Calculated properties

LiH2N in I-4 by PBE+D3(BJ) → static dielectric constant 6.2
ordered Hf0.6Ti0.4N in C2/m, ε_biax = -1.5% in the (100) plane by PBE → lattice constant a 10.50 Å, lattice constant b 3.102 Å, lattice constant c 7.581 Å, density 10.78 g/cm³, mean distance to the nearest neighbour 2.171 Å, shortest distance from Hf to its first shell of neighbours 2.186 Å
CdZn2SeTe2 in Cm, ε_biax = -2.4% in the (010) plane by PBEsol → calculated smallest direct gap 0.819 eV
Ga7AlP8 in P-4m2 by PBEsol → mean electron effective mass 0.32 electron masses
ordered PbS0.6Te0.4 in I4/mmm, ε_biax = +0.75% in the (110) plane by PET-MAD-S 1.6 (machine-learned potential) → volume 30.6 Å³ per atom
InBNP in P3m1 by rev-vdW-DF2 → volume 13.8 Å³ per atom
Ge2Bi2Te5 in R3m, ε_biax = +1.5% in the (0001) plane by rSCAN → mean electron effective mass 0.32 electron masses
Li2CuBr3 in P-3m1 by PBE+D3(BJ) → bulk modulus 39 GPa
antiperovskite Ca3SnO in Pm-3m, +3.6% shear strain between [001] and [110] by HSEsol → calculated band gap 0.33 eV
ordered LiAl0.25Ga0.75O2 in P1, ε_biax = -1.2% in the (001) plane by r2SCAN → lattice constant a 4.920 Å, lattice constant b 5.304 Å, lattice constant c 6.399 Å, density 3.897 g/cm³, mean distance to the nearest neighbour 1.847 Å, shortest distance from Al to its first shell of neighbours 1.761 Å
Cu2CoVF7 in Imma by r2SCAN → net magnetic moment 0.09 μB per atom
CuSn4 in Ccce, ε_biax = -3% in the (010) plane by PBEsol → density of states within about 0.2 eV of the Fermi level 0.438 states/eV per atom
Mn2CoNi in Pmmm, ε_biax = -1.5% in the (001) plane by PBEsol (remark: doubtful) → energy relative to the unstrained cell 7.056 meV/atom
Si7C in P-43m by LDA → Poisson's ratio (Hill average) 0.224, Vickers hardness (empirical estimate) 11.67 GPa, longitudinal speed of sound in a polycrystal 9.171 km/s, transverse speed of sound in a polycrystal 5.468 km/s, elastic Debye temperature 704.2 K
Ga3P2Sb in P3m1 by PBEsol → calculated band gap 0.00 eV [expt.: Ga3P2Sb (alloy, F-43m): band gap = 1.7 eV (film, spectroscopic ellipsometry)]
manganese(II) chromite in F-43m, lattice fixed to that of MnAl2O4 by PBEsol → net magnetic moment 0.86 μB per atom [expt.: unstrained MnCr2O4 (Fd-3m): saturation moment per atom = 0.176 μB]
TaO2F in P4/mmm by GW (G0W0@PBE) → calculated band gap 2.91 eV [expt.: TaO2F (perovskite-type with empty A site, Pm-3m): band gap = 4.1 eV (powder, diffuse reflectance)]
GaAlN2 in P3m1 by PBEsol → lowest optical phonon at the zone centre (negative if imaginary) 116.2 cm⁻¹, mean electronic relative permittivity 5.133, long-wavelength refractive index (mean over directions) 2.266, birefringence (extraordinary less ordinary index) 0.038 [expt.: Al0.5Ga0.5N (alloy, P63mc): electronic permittivity = 4.4 (film, in the basal plane, infrared ellipsometry)]
ordered Sn0.125Ge0.625Si0.25 in P3m1, P3m1-ordered, unlike-pair fraction 20% by AM05 → density of states within about 0.4 eV of the Fermi level 0.109 states/eV per atom
Pd4InGe in P-6m2 by PBE → volume 16.2 Å³ per atom
SrMgCuBi2 in P3m1 by MACE-MPA-0 (machine-learned potential) → lowest optical phonon at the zone centre (negative if imaginary) 34.68 cm⁻¹
InAlZnO4 in R3m by LDA → hole mass (harmonic mean over directions) 2.214 m_e
ordered Si0.5Ge0.25Sn0.25 in P-4m2, ε_biax = -1% in the (001) plane by revPBE → energy relative to the unstrained cell 1.854 meV/atom, mean in-plane stress, positive in tension -1.184 GPa
cotunnite (plumbous chloride), ε_biax = +1.5% in the (010) plane by r2SCAN → lattice constant a 7.774 Å, lattice constant b 4.487 Å, lattice constant c 9.301 Å, density 5.693 g/cm³, mean distance to the nearest neighbour 2.852 Å, shortest distance from Cl to its first shell of neighbours 2.832 Å [expt.: PbCl2 (Pnma): a = 7.608, b = 4.525, c = 9.03 Å (diffraction, on the paper's own axes); unstrained PbCl2 (cotunnite, Pnma): density = 5.84 g/cm³]